Cs$_4$ZnCl$_6$ (Im-3m), at 1.5 GPa by PBEsol -> average volume per atom 36.3 A^3/atom
Pb3Sn2S2Se3 (R3m), +3% biaxial strain in the (001) plane by PBE -> average volume per atom 29.1 A^3/atom
Fe$_6$SnAs (P-6m2), -3% biaxial strain parallel to (0001) by PBE -> average volume per atom 12.8 A^3/atom
Ge3Si5C4 (Pm) by MACE-MPA-0 (machine-learned potential) (remark: doubtful: it relaxed to a cell whose proportions differ from the given one's by over 8%) -> average volume per atom 13.8 A^3/atom
SiO$_2$ (I4/mmm), at 9 GPa by non-SCC DFTB (tight binding) -> average volume per atom 15.7 A^3/atom; vs expt.: SiO2 (P3221) at ambient pressure: volume 13.03 Å³/atom (diffraction)
Lu$_4$P$_2$O$_3$ (P-6m2) by PBEsol -> average volume per atom 16.4 A^3/atom
Ti$_3$Mo$_3$Si$_5$ (Cm), at 6 GPa by PBEsol -> average volume per atom 14.8 A^3/atom
GaBi$_5$ (P-62m) by MACE-MPA-0 (machine-learned potential) -> average volume per atom 30.2 A^3/atom
AgCu$_5$Sb$_2$ (Amm2), -1% biaxial strain parallel to (001) by PET-OMat-S (machine-learned potential) -> average volume per atom 16.0 A^3/atom
WMo$_2$ (Fmmm), +1.5% biaxial strain parallel to (001) by r2SCAN -> average volume per atom 16.1 A^3/atom
Hf$_3$Ni$_2$Si$_3$ (Cmcm), -1% biaxial strain parallel to (001) by PBE -> average volume per atom 15.1 A^3/atom; vs expt.: unstrained Hf3Ni2Si3 (Cmcm): volume 15.35 Å³/atom (diffraction)
Ni$_3$In$_2$Bi$_2$ (C2/m) by r2SCAN -> average volume per atom 19.2 A^3/atom